{"formula": "TaSbO4", "sg": "Pbcn", "xc": "r2SCAN meta-GGA", "calculated smallest valence-to-conduction band separation at the same k-point [eV]": 2.78, "experiment": "TaSbO4 (Pna21): band gap = 3.7 eV (powder, diffuse reflectance)"}
{"formula": "AgMg2InTe4", "sg": "I-42m", "xc": "HSE06 hybrid DFT", "calculated smallest valence-to-conduction band separation at the same k-point [eV]": 2.06, "calculated fundamental gap including spin–orbit effects [eV]": 1.79}
{"formula": "orthorhombic indium molybdate", "xc": "HSE06 hybrid DFT", "calculated smallest valence-to-conduction band separation at the same k-point [eV]": 5.52}
{"formula": "orthorhombic Ca₉As₂Se₆", "sg": "Cmcm", "xc": "HSE06 hybrid DFT", "calculated smallest valence-to-conduction band separation at the same k-point [eV]": 2.09, "calculated fundamental gap including spin–orbit effects [eV]": 1.98}
{"formula": "monoclinic P₂Te₃", "sg": "P2₁/c", "xc": "HSE06+D3", "calculated smallest valence-to-conduction band separation at the same k-point [eV]": 1.27, "calculated fundamental gap including spin–orbit effects [eV]": 1.09, "ρ [g/cm^3]": 5.60, "formation energy with respect to competing phases [meV per atom]": 135}
{"formula": "K6W2O9", "sg": "Fm-3m", "xc": "HSE06 hybrid DFT", "calculated smallest valence-to-conduction band separation at the same k-point [eV]": 1.89}
{"formula": "tetragonal Ba₂SrUO₆", "sg": "I4/mmm", "case": "spin polarization neglected", "xc": "HSE06 hybrid DFT", "calculated smallest valence-to-conduction band separation at the same k-point [eV]": 4.22, "ρ [g/cm^3]": 6.54}
{"formula": "rhombohedral NiHfW₃O₁₂", "sg": "R3̄", "xc": "HSE06 hybrid DFT", "calculated smallest valence-to-conduction band separation at the same k-point [eV]": 5.27, "ρ [g/cm^3]": 5.11, "formation energy with respect to competing phases [meV per atom]": -4}